PET-OMat-S (machine-learned potential) gives GaB5N5P [P3m1, trigonal] a lowest optical phonon at the zone centre (negative if imaginary) of 131.5 cm⁻¹.
PET-OMat-S (machine-learned potential) predicts that Sn3Ge2C9 [R3m] has a lowest optical phonon at the zone centre (negative if imaginary) of 32.21 cm⁻¹.
DFT (LDA) gives ordered LiCl0.5I0.5 [R-3m, rhombohedral] (-3.6% (10-10) biaxial strain) a lowest optical phonon at the zone centre (negative if imaginary) of 67.87 cm⁻¹ and a mean electronic relative permittivity of 4.039.
DFT-PBE gives KNbO2S [P4mm, tetragonal] (+3% (001) biaxial strain) a lowest optical phonon at the zone centre (negative if imaginary) of -177.2 cm⁻¹, a mean electronic relative permittivity of 4.950 and a long-wavelength refractive index (mean over directions) of 2.225.
DFT-PBEsol predicts that ordered SnS0.5Se0.5 [P4/mmm, tetragonal] (uniaxial strain ∥ [100]: +1.6%) has a lowest optical phonon at the zone centre (negative if imaginary) of -63.47 cm⁻¹.
DFT-PBEsol gives ordered Cd0.5Zn0.5S [P3m1, trigonal] (-3% (11-20) biaxial strain) a lowest optical phonon at the zone centre (negative if imaginary) of 47.01 cm⁻¹.
MACE-MPA-0 (machine-learned potential) gives Sb2Ba2CuO6 [I4/mmm, tetragonal] a lowest optical phonon at the zone centre (negative if imaginary) of -317.6 cm⁻¹.
DFT (r2SCAN) predicts that anduoite (ruthenium diarsenide) (+2% (001) biaxial strain) has a lowest optical phonon at the zone centre (negative if imaginary) of 129.2 cm⁻¹.
rev-vdW-DF2 gives ordered AlP0.5Sb0.5 [P-4m2, tetragonal] (uniaxial strain ∥ [100]: -2.4%) a lowest optical phonon at the zone centre (negative if imaginary) of 94.46 cm⁻¹.
PET-OMat-S+D3(BJ) (machine-learned potential) gives a 2D slab of boron nitride (BN) a lowest optical phonon at the zone centre (negative if imaginary) of 786.4 cm⁻¹.
DFT (r2SCAN) gives MgCdZnO3 [P3m1, trigonal] (+1% (0001) biaxial strain) a lowest optical phonon at the zone centre (negative if imaginary) of 32.10 cm⁻¹.
rev-vdW-DF2 predicts that boron phosphide (BP) [P63/mmc, hexagonal] has a lowest optical phonon at the zone centre (negative if imaginary) of 43.61 cm⁻¹.
MACE-MPA-0 (machine-learned potential) predicts that BiRuO3 [R3c, rhombohedral] has a lowest optical phonon at the zone centre (negative if imaginary) of 89.61 cm⁻¹.
PET-MAD-S 1.6+D3(BJ) (machine-learned potential) predicts that ordered In0.5Al0.5Sb [I-42d, tetragonal] (biaxially strained by +3% in the (001) plane, cell otherwise fixed) has a lowest optical phonon at the zone centre (negative if imaginary) of 51.41 cm⁻¹.
DFT-PBEsol gives Zr4CP4 [I4/mmm, tetragonal] a lowest optical phonon at the zone centre (negative if imaginary) of 28.94 cm⁻¹.
SevenNet-l3i5 (machine-learned potential) predicts that Sn2GeSi3N8 [Pm] has a lowest optical phonon at the zone centre (negative if imaginary) of 79.62 cm⁻¹.
PET-MAD-S 1.6 (machine-learned potential) gives PbGe2S3 [P-3m1, trigonal] a lowest optical phonon at the zone centre (negative if imaginary) of -106.5 cm⁻¹.
vdW-DF-cx gives WO3 [Pm-3m] (-1.5% uniaxial strain along [001]) a lowest optical phonon at the zone centre (negative if imaginary) of -280.4 cm⁻¹.
PBE+D3(BJ) predicts that boehmite (HAlO2) [Cmc21, orthorhombic] (biaxially strained by +1.6% in the (010) plane, cell otherwise fixed) has a lowest optical phonon at the zone centre (negative if imaginary) of 225.4 cm⁻¹, a mean electronic relative permittivity of 2.907 and a long-wavelength refractive index (mean over directions) of 1.705. Measurements on unstrained HAlO2 (Cmc21) find a refractive index of 1.661 (at 589 nm, greatest principal value, optical mineralogy).
PET-OMat-S (machine-learned potential) predicts that Li2Cd2NAs [R3m, rhombohedral] has a lowest optical phonon at the zone centre (negative if imaginary) of 69.65 cm⁻¹.
DFT-PBEsol gives NiFe2 [Fm-3m, cubic] a lowest optical phonon at the zone centre (negative if imaginary) of 197.0 cm⁻¹.
SevenNet-l3i5 (machine-learned potential) predicts that Hf2GeSiO8 [I-4, tetragonal] has a lowest optical phonon at the zone centre (negative if imaginary) of 130.8 cm⁻¹.
DFT-PBEsol predicts that wurtzite aluminum phosphide (pressure: 2 GPa) has a lowest optical phonon at the zone centre (negative if imaginary) of 93.64 cm⁻¹ and a mean electronic relative permittivity of 8.396. Experimentally, AlP (cubic, F-43m) at ambient pressure has an electronic permittivity of 7.6.
PET-OMAD-S (machine-learned potential) predicts that scheelite strontium tungstate [I41/a, tetragonal] (pressure: 8 GPa) has a lowest optical phonon at the zone centre (negative if imaginary) of 54.60 cm⁻¹.
DFT-PBEsol predicts that α-bismuth triborate (uniaxial strain ∥ [001]: -2.4%) has a lowest optical phonon at the zone centre (negative if imaginary) of 129.3 cm⁻¹, a mean electronic relative permittivity of 3.558 and a long-wavelength refractive index (mean over directions) of 1.886. In the lab, unstrained BiB3O6 (C2) shows a refractive index of 1.8111 (at 589 nm, middle principal value). In the lab, unstrained BiB3O6 (monoclinic, C2) shows an electronic permittivity of 3.3 (single crystal, along c, 300 K, polarized IR reflectivity).
GFN1-xTB (tight binding) gives Ge5Si3 [P3m1] a lowest optical phonon at the zone centre (negative if imaginary) of 44.72 cm⁻¹.
DFT-PBEsol gives Li3SrGaTe4 [P-43m, cubic] a lowest optical phonon at the zone centre (negative if imaginary) of 41.34 cm⁻¹.
DFT-PBEsol gives ordered InP0.4As0.6 [R3m, rhombohedral] a lowest optical phonon at the zone centre (negative if imaginary) of 32.22 cm⁻¹.
PET-OMat-S (machine-learned potential) gives hcp Re [P63/mmc] (+3% biaxial strain in the (11-20) plane) a lowest optical phonon at the zone centre (negative if imaginary) of 81.94 cm⁻¹.
DFT-PBEsol predicts that TaMoN2 [P-6m2, hexagonal] has a lowest optical phonon at the zone centre (negative if imaginary) of 158.7 cm⁻¹.
PET-MAD-S 1.6 (machine-learned potential) gives ScCu2 [I4/mmm, tetragonal] (biaxially strained by +1.6% in the (001) plane, cell otherwise fixed) a lowest optical phonon at the zone centre (negative if imaginary) of 146.0 cm⁻¹.
PET-OMAD-S (machine-learned potential) predicts that MgW [Cmmm] (+1.5% biaxial strain in the (001) plane, other dimensions held) has a lowest optical phonon at the zone centre (negative if imaginary) of 98.44 cm⁻¹.